Simulation summary

| formula | symmetry | system | expt. | functional | remark | result |
|---|---|---|---|---|---|---|
| Zn3Sb6SeS2 | Cm, no. 8 | - | - | HSE06+D3(BJ) | - | atomic volume 26.4 A^3/atom |
| SnGe5 | P3m1, no. 156 | under 1.5 GPa | - | PBEsol | without LO-TO splitting | top zone-centre optical mode 280 cm^-1 |
| CaCuF6 | R-3, no. 148 | +1.6% (0001) biaxial strain, out-of-plane dimension fixed | - | r2SCAN | - | mean distance to the closest neighbouring atom 1.877 angstrom; shortest Cu–neighbor distance in the first coordination shell 1.819 angstrom; maximum first-shell bond length around copper 1.819 angstrom |
| silver indium telluride | I-42m, no. 121 | +1% (110) biaxial strain, out-of-plane dimension fixed | unstrained AgInTe2 (I-42d): highest zone-centre phonon = 168 cm⁻¹ (far-infrared reflectivity) | r2SCAN | without LO-TO splitting | top zone-centre optical mode 207 cm^-1 |
| ordered Zr4Zn0.5Cd0.5Ga | P422, no. 89 | - | - | r2SCAN | - | formation energy -0.30 eV atom⁻¹ |
| L12 Au3Li | - | - | volume = 15.68 Å³/atom (diffraction) | r2SCAN | - | atomic volume 16.3 A^3/atom |
| ordered Mg0.5Cd0.25Zn0.25O | P4mm, no. 99 | - | - | MACE-MPA-0+D3(BJ) (machine-learned potential) | without LO-TO splitting | top zone-centre optical mode 552 cm^-1 |
| B8 barium monoxide | - | - | BaO (rock salt, Fm-3m): density = 5.992 g/cm³ (298 K, X-ray density) | HSE06 | - | a 3.782 angstrom; c 6.595 angstrom; volumetric mass density 6.234 g cm⁻³; mean distance to the closest neighbouring atom 2.736 angstrom; shortest O–neighbor distance in the first coordination shell 2.736 angstrom; maximum first-shell bond length around oxygen 2.736 angstrom |
| Ba2SrCl6 | P-62m | - | - | r²SCAN+D3(BJ) | without LO-TO splitting | top zone-centre optical mode 234 cm^-1 |
| Sr2SbCl | R-3m, no. 166 | constrained to the Sr2AsCl lattice | - | PBEsol | without LO-TO splitting | top zone-centre optical mode 154 cm^-1 |
| GaBP2 | R3m, no. 160 | (0001)-plane biaxial strain: +3% | - | PBEsol | - | atomic volume 16.4 A^3/atom |
| Zr6AlN | R-3, no. 148 | - | - | PBEsol | without LO-TO splitting | top zone-centre optical mode 541 cm^-1 |